DFT results

BaB6 in Pm-3m | HSE06 hybrid DFT | theoretical band gap 0.4 eV
CsCl-type thallous chloride, at the r2SCAN+rVV10 geometry | HSE06 hybrid DFT | theoretical band gap 2.8 eV; vs measured: band gap = 3.2 eV (cubic)
Na2ZnGe2Se6 in I4/mcm, tetragonal, at the r2SCAN+rVV10 geometry | CAM-B3LYP | theoretical band gap 4.9 eV; vs measured: Na2ZnGe2Se6 (tetragonal): band gap = 2.36 eV
zinc cobaltite in Fd-3m, cubic, using the r2SCAN+U-optimized structure | CAM-B3LYP | theoretical band gap 7.3 eV; vs measured: ZnCo2O4 (Fd-3m): band gap = 1.3 eV (film, x-ray photoemission and absorption with optical spectroscopy)
Ruddlesden-Popper distrontium titanate | RPBE | theoretical band gap 2.0 eV; vs measured: band gap = 3.5 eV (powder, UV-Vis against BaSO4)
Rb2In2(Te4O10)(TeO3)2 in P-1, triclinic | r²SCAN+rVV10, corrected for spin-orbit coupling | theoretical band gap 3.4 eV
TiS3 in P21/m, on the r2SCAN+rVV10 structure | HSE06 with spin-orbit coupling | theoretical band gap 1.1 eV; vs measured: band gap = 1.0 eV
indium monobromide in Cmcm, orthorhombic | B3LYP (remark: it relaxed far from the starting structure) | theoretical band gap 3.7 eV; vs measured: band gap = 2.13 eV (an indirect exciton gap, at 2 K, by wavelength-modulated absorption, on a single crystal)
Magnéli phase V5O9 | B3LYP | theoretical band gap 1.8 eV; vs measured: band gap = 0.2 eV
rock salt cadmium monoxide | r2SCAN meta-GGA | theoretical band gap 0.1 eV; vs measured: optical gap = 2.5 eV (direct)
YPtSb in F-43m, on the r2SCAN structure | HSE06 hybrid DFT | theoretical band gap 0.8 eV; vs measured: band gap = 0.16 eV (high-temperature resistivity)
spinel mercury thiochromite, using the r²SCAN-relaxed structure | LC-ωPBE | theoretical band gap 5.6 eV; vs measured: optical gap = 1.4 eV (spinel, 298 K)
caesium iodate in R3m, rhombohedral, using the r²SCAN-relaxed structure | DD-RSH-CAM with spin-orbit coupling | theoretical band gap 5.7 eV; vs measured: band gap = 4.2 eV (powder)
rock salt lithium chloride, using the r²SCAN-relaxed structure | HSE06 hybrid DFT | theoretical band gap 7.8 eV; vs measured: band gap = 9.4 eV
SrMg3SiN4 in I4_1/a, tetragonal | r2SCAN meta-GGA | theoretical band gap 3.1 eV; vs measured: band gap = 3.9 eV (approximate)
ferroelectric tin hexathiohypodiphosphate, using the r²SCAN-relaxed structure | CAM-B3LYP | theoretical band gap 5.5 eV
tetragonal perovskite lead titanium oxide, using the r²SCAN-relaxed structure | HSE06 with spin-orbit coupling | theoretical band gap 3.0 eV
europium(III) tungstate in C2/c, monoclinic | HSE06, corrected for spin-orbit coupling | theoretical band gap 3.3 eV
Li2In2GeS6 in Cc, on the r2SCAN structure | G₀W₀@r²SCAN | theoretical band gap 3.8 eV; vs measured: band gap = 3.45 eV (powder)
K3Cr2P3S12 in P2_1/c, monoclinic | HSE06+D3 (remark: it relaxed far from the starting structure) | theoretical band gap 3.1 eV
red bronze KMo3O9 in C2/m, monoclinic, using the r2SCAN+U-optimized structure | B3LYP | theoretical band gap 1.4 eV
orthorhombic indium orthovanadate, using the r²SCAN-relaxed structure | r²SCAN0 | theoretical band gap 5.8 eV
Ba2HgS5 in Pnma, orthorhombic, at the r2SCAN+rVV10 geometry | r²SCAN0 | theoretical band gap 3.5 eV
antifluorite dimagnesium germanide in Fm-3m, cubic, using the r²SCAN-relaxed structure | DD-RSH-CAM with spin-orbit coupling | theoretical band gap 0.4 eV; vs measured: band gap = 0.54 eV (antifluorite, 298 K)
sillenite-type Bi12TiO20, using the r²SCAN-relaxed structure | G₀W₀@HSE06 | theoretical band gap 4.0 eV; vs measured: band gap = 3.1 eV (optical absorption edge)
Ba4B11O20F in Cmc2_1, orthorhombic, using the r²SCAN-relaxed structure | HISS | theoretical band gap 7.5 eV
terbium indate in P6_3cm, hexagonal, using the r²SCAN-relaxed structure | PBEsol-1/2 (remark: 4f levels left out) | theoretical band gap 4.0 eV
Tl4Nb2S11 in P-1, triclinic | HSEsol | theoretical band gap 1.9 eV
Na3WO4Cl in P4/nmm, on the r2SCAN structure | an optimally tuned hybrid with spin-orbit coupling | theoretical band gap 7.8 eV
Bi4O3(BO3)2 in P2_1/c, monoclinic | r²SCAN+D3 | theoretical band gap 3.3 eV; vs measured: band gap = 3.02 eV
gamma-indium(II) selenide | r²SCANh | theoretical band gap 1.4 eV; vs measured: band gap = 1.25 eV (γ, single crystal, 298 K, PL peak energy, exfoliated multilayer flake about 20 nm thick, photoluminescence)
half-Heusler titanium nickel stannide in F-43m, cubic | MS2 | theoretical band gap 0.4 eV